{"formula": "V3Mo2GaC4", "sg": "P-6m2", "xc": "r2SCAN", "volume per atom [Å3/atom]": 10.6}
{"formula": "Na₄H(OH)₃", "sg": "Pm", "xc": "PBE", "volume per atom [Å3/atom]": 14.1}
{"formula": "Y4Th3O12", "sg": "P1", "xc": "r2SCAN", "volume per atom [Å3/atom]": 15.2}
{"formula": "Rb₅In₄I₉", "sg": "I4/mmm", "xc": "r2SCAN", "volume per atom [Å3/atom]": 47.1}
{"formula": "Zr₃Cd", "sg": "I4/mmm", "xc": "PBEsol", "volume per atom [Å3/atom]": 21.3}
{"formula": "Ba₂N", "sg": "P-3m1", "xc": "r2SCAN+rVV10", "volume per atom [Å3/atom]": 34.6, "experiment": "Ba2N (R-3m): volume 35.03 Å³/atom (293 K, diffraction)"}
{"formula": "PdAu2Bi3", "sg": "P63mc", "xc": "r2SCAN", "volume per atom [Å3/atom]": 24.7}
{"formula": "PaCuGe", "sg": "P63/mmc", "xc": "PBEsol", "volume per atom [Å3/atom]": 18.4}
{"formula": "Sc₆FePb₂", "sg": "P-62m", "xc": "PBEsol", "volume per atom [Å3/atom]": 21.9}
{"formula": "Li₂YScO₄", "sg": "P2/c", "xc": "PBEsol", "volume per atom [Å3/atom]": 11.2}
{"formula": "Pt2Pb3", "sg": "P63/mmc", "xc": "r2SCAN", "volume per atom [Å3/atom]": 24.3}
{"formula": "magnesiocoulsonite (MgV₂O₄)", "xc": "r2SCAN+rVV10", "volume per atom [Å3/atom]": 10.4, "experiment": "volume 10.66 Å³/atom (diffraction)"}
{"formula": "EuGa2Se4", "sg": "Cccm", "xc": "r2SCAN+rVV10", "volume per atom [Å3/atom]": 25.9, "experiment": "EuGa2Se4 (Fddd): volume 26.18 Å³/atom (diffraction)"}
{"formula": "Cu₂TcCl₆", "sg": "R-3", "xc": "r2SCAN+rVV10", "volume per atom [Å3/atom]": 21.1}
{"formula": "PrZrAs", "sg": "I4/mmm", "xc": "r2SCAN+rVV10", "volume per atom [Å3/atom]": 23.9}
{"formula": "CuSeO₄·H₂O", "sg": "P-1", "xc": "r2SCAN+rVV10", "volume per atom [Å3/atom]": 10.3, "experiment": "volume 10.67 Å³/atom (diffraction)"}
{"formula": "Sr2MnFeAs2F2", "sg": "P42/nmc", "xc": "r2SCAN", "volume per atom [Å3/atom]": 18.8}
{"formula": "Si(CN)Cl₃", "sg": "R3m", "xc": "r2SCAN+D4", "volume per atom [Å3/atom]": 26.8}
{"formula": "BiCuSe₂", "sg": "R-3m", "xc": "r2SCAN+rVV10", "volume per atom [Å3/atom]": 22.1}
{"formula": "LiBePO₄", "sg": "I-4", "xc": "r2SCAN", "volume per atom [Å3/atom]": 9.9}
{"formula": "YCrF6", "sg": "R-3", "xc": "r2SCAN", "volume per atom [Å3/atom]": 15.1}
{"formula": "RbBiO₃", "sg": "R-3", "xc": "PBE", "volume per atom [Å3/atom]": 19.3}
{"formula": "NpCm2O5", "sg": "R-3m", "xc": "r2SCAN", "volume per atom [Å3/atom]": 14.4}
{"formula": "MgBeSc₂O₅", "sg": "P2/m", "xc": "PBE", "volume per atom [Å3/atom]": 10.9}